First-principles data

Calculations on FeGeSi (space group Fmmm, #69) (-1.5% biaxial strain in the (001) plane) with DFT (LDA) yield a magnetic moment of 0.00 μB per atom.
Calculations on FeSi (space group P63/mmc) (started as wurtzite) with DFT (PBE) yield a density of states within about 0.2 eV of the Fermi level of 0.934 states/eV per atom, a mean Fermi velocity of 1.772 10⁵ m/s, a largest spin moment on one atom of 0.000 μB and a spin polarisation near the Fermi level of -54.24 %.
With PET-OMat-S (machine-learned potential), we obtain for ZrSn3O8 (space group I-42m, #121) a volume of 11.9 Å³ per atom.
Calculations on In2GaAl2As5 (space group R3m, #160) (-2% biaxial strain in the (11-20) plane) with PBE+D3(BJ) yield an energy relative to the unstrained cell of 8.156 meV/atom and a mean in-plane stress, positive in tension of -2.631 GPa.
Calculations on La3FeAl2O9 (space group P4/mmm, #123) with DFT (PBEsol) yield a density of states within about 0.4 eV of the Fermi level of 0.185 states/eV per atom and a spin polarisation near the Fermi level of -59.02 %.
Calculations on 1T-SnSe2 (space group P-3m1) (-1% uniaxial strain along [1-100]) with PBE+D3(BJ) yield a mean transverse strain of 0.324 %.
Calculations on Y2O3 (space group P2_1/m, #11) (+1.5% biaxial strain in the (010) plane) with DFT (PBE) yield an electron effective mass of 1.01 electron masses.
Calculations on Na2ZnSiO4 (space group Pc, #7) (-1.2% biaxial strain in the (001) plane) with GLLB-SC yield a computed smallest direct gap of 6.839 eV.
Calculations on Ga3AlAs2P2 (space group Cm, #8) with hybrid DFT (HSE06) yield a computed band gap of 2.06 eV.
Calculations on CoNi3Si8 (space group Cmmm, #65) (+6.75% shear strain between [100] and [001]) with DFT (PBEsol) yield a mean distance to the nearest neighbour of 2.302 Å, a shortest distance from Si to its first shell of neighbours of 2.288 Å and a longest distance from Si to its first shell of neighbours of 2.746 Å.
With SevenNet-l3i5 (machine-learned potential), we obtain for Sr2TiRuO6 (space group P4/mbm, #127) (-1% biaxial strain in the (001) plane) an energy relative to the unstrained cell of 2.074 meV/atom and a mean in-plane stress, positive in tension of -2.710 GPa.
As measured, CoSi2 (Fm-3m) has a C44 of 84 GPa (single crystal, 298 K, ultrasonic). Calculations on fluorite-type CoSi2 (space group Fm-3m, #225) with DFT (PBEsol) yield an elastic constant C44 of 91.52 GPa.
As measured, BaFBr (P4/nmm) has a volume of 25.20 Å³/atom (diffraction). Calculations on matlockite-type BaFBr (space group P4/nmm) with optB88-vdW yield a volume of 25.7 Å³ per atom.
With DFT (PBEsol), we obtain for FePtNi6 (space group P4/mmm, #123) a formation energy of -0.06 eV per atom.
Calculations on an isolated sheet of CrNbTe4 with DFT (PBE) yield a magnetic moment of 0.41 μB per atom.
With DFT (r2SCAN), we obtain for ordered Ta0.8Nb0.2P (space group P-6m2, #187) an elastic constant C44 of 200.1 GPa, a Poisson's ratio (Hill average) of 0.244, a longitudinal speed of sound in a polycrystal of 6.083 km/s, a transverse speed of sound in a polycrystal of 3.541 km/s and an elastic Debye temperature of 465.8 K.
With DFT (PBEsol), we obtain for an isolated sheet of GeSb2SeTe3 a computed band gap of 0.26 eV.
With SevenNet-l3i5 (machine-learned potential), we obtain for SrMgOTe (space group Cmcm, #63) a formation energy of -1.85 eV per atom.
With r2SCAN+D3(BJ), we obtain for ordered MgCl1.5Br0.5 (space group P3m1, #156) a volume of 23.0 Å³ per atom.
With DFT (r2SCAN), we obtain for MnS (space group R-3m, #166) (-3.6% biaxial strain in the (0001) plane, other dimensions held) a magnetic moment of 0.00 μB per atom.
Calculations on ZrMoN2 (space group P-6m2, #187) with SCAN yield a density of states within about 0.2 eV of the Fermi level of 0.359 states/eV per atom and a mean Fermi velocity of 4.522 10⁵ m/s.
When RuAs2 (Pnnm) is measured, the volume is 16.61 Å³/atom (diffraction). With DFT (r2SCAN), we obtain for marcasite-type RuAs2 a volume of 16.9 Å³ per atom.
Calculations on GeF2 (space group Pnma, #62) with revPBE+D3(BJ) yield a computed smallest direct gap of 4.417 eV.
Calculations on RbBiSe2 (space group R-3m, #166) with DFT (PBE) yield a density of 5.673 g/cm³, a mean distance to the nearest neighbour of 3.118 Å, a lattice constant a of 4.357 Å, a lattice constant c of 24.16 Å and a mean distance from the Se site to its 3 nearest neighbours of 3.001 Å.
Calculations on NaLiAg2In4S8 (space group C2, #5) (+3% biaxial strain in the (001) plane) with DFT (PBEsol) yield an electron effective mass of 0.17 electron masses.
With PET-MAD-S 1.6 (machine-learned potential), we obtain for Sc2Nb2CN3 (space group R-3m, #166) (-2% biaxial strain in the (0001) plane) a volume of 11.0 Å³ per atom.
With DFT (r2SCAN), we obtain for MgFeO2 (space group R-3m, #166) a density of states at the Fermi level of 0.439 states/eV per atom, a mean Fermi velocity of 2.548 10⁵ m/s, a spin polarisation near the Fermi level of -100 % and a largest spin moment on one atom of 3.492 μB.
With PBE+D3(BJ), we obtain for LiHgP (space group F-43m) (remark: doubtful) a shear modulus (Hill average) of 32.61 GPa, a Young's modulus (Hill average) of 82.71 GPa, an elastic constant C11 of 94.94 GPa, an elastic constant C12 of 41.74 GPa, an elastic constant C44 of 37.36 GPa and a Poisson's ratio (Hill average) of 0.268.
Calculations on GeSi3O8 (space group Immm) (at 4 GPa) with DFT (PBEsol) yield a longest distance from O to its first shell of neighbours of 1.870 Å and a change in volume of -1.421 %.
With PET-OMat-S (machine-learned potential), we obtain for Cd2ZnS2Se (space group Imm2, #44) (+3% uniaxial strain along [100], other dimensions held) an energy relative to the unstrained cell of 5.864 meV/atom and a uniaxial stress, positive in tension of 2.421 GPa.
With DFT (PBE), we obtain for CuPt-type GaAs0.5Sb0.5 a density of states within about 0.4 eV of the Fermi level of 0.060 states/eV per atom.
In experiments on Si3N4 (β, P63/m) at ambient pressure, the density is 3.19 g/cm³ (x-ray diffraction). With DFT (PBEsol), we obtain for willemite-II Si3N4 (at 2 GPa) a lattice constant a of 6.441 Å, a density of 3.487 g/cm³, a mean distance to the nearest neighbour of 1.744 Å, a shortest distance from N to its first shell of neighbours of 1.744 Å, a longest distance from N to its first shell of neighbours of 1.744 Å and a change in volume of -0.758 %.